AgGaSeTe in R3m was studied in r2SCAN+D3(BJ) (remark: doubtful: it includes the strain energy of another functional's geometry), where its E_f equals 0.03 eV atom⁻¹.
C6H18N8O6S2 in P-1 (-3.6% biaxial strain in the (001) plane) was studied in SevenNet-0+D3(BJ) (machine-learned potential), where its V/N equals 8.8 Å^3/atom. Measurements on unstrained C6H18N8O6S2 (P-1) find a volume of 9.19 Å³/atom (100 K, diffraction).
cubic ClN in F-43m, No. 216 was studied in rev-vdW-DF2, where its average DOS within approximately ±0.2 eV of the Fermi level equals 1.004 states/eV per atom, its ⟨vF⟩ equals 3.483 10⁵ m/s and its energy relative to the P-1 phase equals 2550 meV/atom.
Within GGA-PBEsol, MoSbF6 in R-3 is found to have an E_f of -2.18 eV atom⁻¹.
Within mBEEF, rhombohedral Sb3Te4 in R-3m, No. 166 is found to have an average DOS within approximately ±0.2 eV of the Fermi level of 0.506 states/eV per atom.
Mn2CoPb3 in Cmmm was studied in AM05 (remark: doubtful: it includes the strain energy of another functional's geometry), where its E_f equals 0.37 eV atom⁻¹.
Within GW (G0W0 from PBE), SnGeO4 in I-4m2 is found to have a computed band gap of 3.35 eV.
Within LDA+SOC, orthorhombic Si6TaV2 in C222, No. 21 (at p = 2.5 GPa) is found to have a computed band gap of 0.00 eV.
Within MEAM (force field), Mn2FeCo4Ni5 in Pmm2 is found to have a V/N of 11.3 Å^3/atom.
Within GGA-PBEsol, orthorhombic IrRhV2 in Cmmm, No. 65 (strained +5.4% in shear between [100] and [001]) is found to have a computed band gap of 0.00 eV.
cubic Au7Ru in Fm-3m, No. 225 was studied in PET-OMat-S (machine-learned potential), where its V/N equals 17.4 Å^3/atom.
Within HSE, orthorhombic CsPo in Pbam, No. 55 ((001)-plane biaxial strain: +3%) is found to have a unit cell dimension a of 6.522 Å, a unit cell dimension b of 12.23 Å, a length of lattice vector c of 5.160 Å, a density of 5.517 g/cm^3, an average nearest-neighbor distance of 3.471 Å and a d_min(Po–first shell) of 2.981 Å.
Within GGA-PBEsol, monoclinic Mo2Ru3W3 in Pm, No. 6 (at p = 15 GPa) is found to have a V/N of 14.2 Å^3/atom.
monoclinic HfS2Se4Sn2 in Cm, No. 8 was studied in PET-OMat-S+D3(BJ) (machine-learned potential) (remark: without LO-TO splitting), where its highest Γ-point phonon frequency equals 296 cm^-1.
Within GGA-PBEsol, stannite CdCu2GeTe4 ((001)-plane biaxial strain: +2.4%) is found to have a ΔE vs. the undeformed cell of 5.531 meV/atom and a mean in-plane stress σ∥ (positive = tensile) of 1.342 GPa.
Within GGA-PBEsol, CsCrP2S7 in C2 is found to have a magnetic moment per atom of 0.27 μB per atom.
CO2-III was studied in SCAN+rVV10, where its V/N equals 12.9 Å^3/atom. Experiment gives CO2 (Pa-3) a volume of 14.82 Å³/atom (150 K, diffraction).
Within GGA-PBEsol, trigonal ordered CaAuAs0.5Sb0.5 in P3m1, No. 156 is found to have an E_f of -0.84 eV atom⁻¹.
Within GGA-PBEsol, tetragonal Pt5Rh in P4/mmm, No. 123 ((001)-plane biaxial strain: +4.5%) is found to have a V/N of 15.2 Å^3/atom.
hexagonal Ag5Ta in P-62m, No. 189 was studied in vdW-DF-cx, where its average DOS within approximately ±0.2 eV of the Fermi level equals 0.429 states/eV per atom.
Within TASK, trigonal MoSe4Te2W2 in P3m1, No. 156 ((0001)-plane biaxial strain: -0.75%) (remark: doubtful) is found to have an electron effective mass m* of 0.46 m0.
Within EAM (force field), orthorhombic CoFe2Ni3Pt2 in Pmmm, No. 47 is found to have a V/N of 11.7 Å^3/atom.
Within r²SCAN, Sr3In3Ge2NbO14 in P321 is found to have a V/N of 14.9 Å^3/atom.
Within r2SCAN+D4, monoclinic C6H3F3 in C2/c, No. 15 (at p = 1.5 GPa) (remark: doubtful) is found to have a directionally averaged hole effective mass (harmonic mean) of 3.735 m0.
Lu3ScHfN4 in Cm (+1.5% shear strain between [010] and [100]) was studied in PET-OMat-S (machine-learned potential), where its ΔE vs. the undeformed cell equals 1.124 meV/atom and its shear stress σs equals 1.672 GPa.
monoclinic CdLi2S2Se2Si in C2, No. 5 was studied in GGA-PBEsol, where its electron effective mass m* equals 0.22 m0.
Within DD-r2SCANH, rhombohedral CaO3Sn in R-3, No. 148 (strained +1.5% in shear between [0001] and [1-100]) is found to have a computed minimum direct band gap of 6.321 eV.
monoclinic AgCu4NiSn2 in Pm, No. 6 was studied in SCAN (remark: doubtful: it includes the strain energy of another functional's geometry), where its E_f equals 0.05 eV atom⁻¹.
orthorhombic Co2RuSi3Ti3 in Amm2, No. 38 was studied in HSE (remark: doubtful: it includes the strain energy of another functional's geometry), where its E_f equals -0.75 eV atom⁻¹.
orthorhombic Ga3Rh4Sc in Pmmm, No. 47 was studied in PET-OMat-S (machine-learned potential), where its lowest optical phonon frequency at Γ (imaginary shown as negative) equals 82.06 cm^-1.
cubic AgAlPtSc in F-43m, No. 216 was studied in MACE-MPA-0 (machine-learned potential), where its E_f equals -0.76 eV atom⁻¹.
Within r²SCAN, tetragonal EuLi4P3 in P4/mmm, No. 123 is found to have a V/N of 17.1 Å^3/atom.